First-principles data

L11 PtCu by rSCAN -> DOS near E_F (about ±0.2 eV) 0.393 states/eV per atom, average electron speed at the Fermi level 8.005 10⁵ m/s
In2PbFeCl6 (space group R-3) by PBEsol -> DOS near E_F (about ±0.2 eV) 0.763 states/eV per atom, spin polarisation near the Fermi level -100 %, max. atomic spin moment m_s 3.413 Bohr magnetons
NpAl₃ (space group #221), +1.5% uniaxial strain along [110] by PBEsol (remark: not the ground state) -> DOS near E_F (about ±0.2 eV) 1.900 states/eV per atom, average electron speed at the Fermi level 1.236 10⁵ m/s, spin polarisation near the Fermi level 72.61 %, max. atomic spin moment m_s 3.322 Bohr magnetons, energy relative to the unstrained structure 2.028 meV atom⁻¹, uniaxial normal stress (compression negative) 2.152 GPa [observed: unstrained NpAl3 (Pm-3m): ordered moment = 1.3 μB (polycrystal, for Np, neutron diffraction and 237Np Mössbauer spectroscopy)]
Cr₃Mo₃Ge₂ (space group #155) by r2SCAN -> DOS near E_F (about ±0.2 eV) 0.616 states/eV per atom
LaY2RhPd2Al3 (space group Amm2), +3% uniaxial strain along [001] by r2SCAN -> DOS near E_F (about ±0.2 eV) 0.642 states/eV per atom
WMoP₂As₂ (space group #8), +2.25% biaxial strain in the (010) plane, other dimensions held by PBEsol -> DOS near E_F (about ±0.2 eV) 0.182 states/eV per atom, energy relative to the unstrained structure 20.20 meV atom⁻¹, average in-plane stress (σ_xx + σ_yy)/2 (tensile > 0) 8.882 GPa
CeNi2Al3 (space group P6/mmm) by r2SCAN -> DOS near E_F (about ±0.2 eV) 0.820 states/eV per atom
AgGaSTe (space group #156) by LDA -> DOS near E_F (about ±0.2 eV) 0.606 states/eV per atom
Sc₂Ti₂BiSb (space group #107) by r2SCAN -> DOS near E_F (about ±0.2 eV) 1.097 states/eV per atom
WNiP (space group #189), -1.2% uniaxial strain along [0001] by HSE06 -> DOS near E_F (about ±0.2 eV) 0.565 states/eV per atom
Cr₅Ir (space group #123), -3% biaxial strain in the (100) plane by r2SCAN (remark: doubtful) -> DOS near E_F (about ±0.2 eV) 0.726 states/eV per atom, spin polarisation near the Fermi level 85.94 %, max. atomic spin moment m_s 2.747 Bohr magnetons, energy relative to the unstrained structure 21.50 meV atom⁻¹, average in-plane stress (σ_xx + σ_yy)/2 (tensile > 0) -8.319 GPa
CrFe₅Al₂ (space group #139), +2.4% uniaxial strain along [001], other dimensions held by LDA -> DOS near E_F (about ±0.2 eV) 0.988 states/eV per atom, spin polarisation near the Fermi level 29.37 %, max. atomic spin moment m_s 2.033 Bohr magnetons, MCA energy (positive for easy-axis anisotropy) -0.003 meV atom⁻¹, MAE density (easy axis if positive) -0.048 MJ/m³, orbital part of the moment on the most strongly magnetic element 0.020 Bohr magnetons
PdAgSn₄ (space group #123) by SCAN+rVV10 -> DOS near E_F (about ±0.2 eV) 0.360 states/eV per atom
MnFeZn₂ (space group #139), at 3 GPa by LDA -> DOS near E_F (about ±0.2 eV) 0.653 states/eV per atom, average electron speed at the Fermi level 3.886 10⁵ m/s, spin polarisation near the Fermi level -34.04 %, max. atomic spin moment m_s 2.794 Bohr magnetons
ordered Tl₂Se₂.₅Te₀.₅ (space group #87), at 1 GPa by vdW-DF -> DOS near E_F (about ±0.2 eV) 0.533 states/eV per atom
Ir4Pt5 (space group I4/mmm) by LDA -> DOS near E_F (about ±0.2 eV) 1.408 states/eV per atom